First-principles data

Compound  Symmetry  Method  Result  observed
(10-1)-oriented monoclinic Hf5TiC6 surface  C2/m  r2SCAN meta-GGA  work function Φ 4.18 eV  -
monoclinic Bi6NbO8Cl7  P21/m  r2SCAN+D4  heat of formation -1.67 eV atom⁻¹  -
tetragonal TlGaSe2  I4/mcm  r2SCAN+rVV10  compression modulus 35 GPa  -
Zn8B12O25  P-43m  r2SCAN+rVV10  net spin moment 0.00 μ_B/atom  -
triclinic Lu8InAl7O24  P-1  PBE0  volume per atom 10.3 A^3/atom  -
RuPt8  P4/nmm  r2SCAN meta-GGA  compression modulus 280 GPa  -
(100)-oriented monoclinic Sr2ZrSnSi2O10 surface  P21/c  HSE06, as a correction to r2SCAN  HSE06 electron affinity 1.59 eV; HSE06 ionization potential 7.53 eV  -
monoclinic Pd3Te2  P21/m  r2SCAN meta-GGA  compression modulus 55 GPa  -
orthorhombic BiScO3  Pnma  r2SCAN meta-GGA  calculated smallest direct gap 2.81 eV  -
monoclinic Sr2InTaO6  P21/c  HSE06 hybrid DFT  calculated band gap 5.88 eV  band gap = 3.84 eV (powder, diffuse reflectance)
(10-10)-oriented hexagonal IrSb surface  P63/mmc  the study of adsorption in HSE06+D4 (starting from r2SCAN's structures)  HSE06-D4 Ead of H -0.58 eV; E_ads of CO (HSE06+D4) -1.65 eV; ΔΔE_ads(H − CO) with the D4-corrected HSE06 hybrid functional 1.07 eV  -
CuPS  Pnma  r2SCAN meta-GGA  modulus of rigidity 44 GPa; Young's modulus 112 GPa  -